DFT results

LiH (lithium hydride) (Fm$\bar{3}$m)
functional: PET-OMat-S (machine-learned potential)
polycrystalline longitudinal sound velocity: 10.52 km s⁻¹
transverse acoustic velocity v$_T$ in polycrystalline form: 6.963 km s⁻¹
θ$_D$ from the mean sound velocity: 1135 K
experimental value: longitudinal speed of sound = 10.05 km/s (polycrystal, 298 K, 7Li isotope, ultrasound), transverse speed of sound = 6.75 km/s (polycrystal, 298 K, 7Li isotope, ultrasound), Debye temperature = 1135 K (from elastic constants, from ultrasonic elastic constants)

Ge1 Si5 Sn2 (P1)
functional: PET-MAD-S 1.6 (machine-learned potential)
polycrystalline longitudinal sound velocity: 5.566 km s⁻¹
transverse acoustic velocity v$_T$ in polycrystalline form: 3.146 km s⁻¹
θ$_D$ from the mean sound velocity: 361.5 K

Fe3IrN (Pm-3m)
functional: PET-OMat-S (machine-learned potential)
polycrystalline longitudinal sound velocity: 4.745 km s⁻¹
transverse acoustic velocity v$_T$ in polycrystalline form: 2.413 km s⁻¹
θ$_D$ from the mean sound velocity: 358.0 K

Br6 Ca1 Ni1 (R$\bar{3}$)
functional: HSE
remark: doubtful: two programs disagree under PBEsol
polycrystalline longitudinal sound velocity: 2.953 km s⁻¹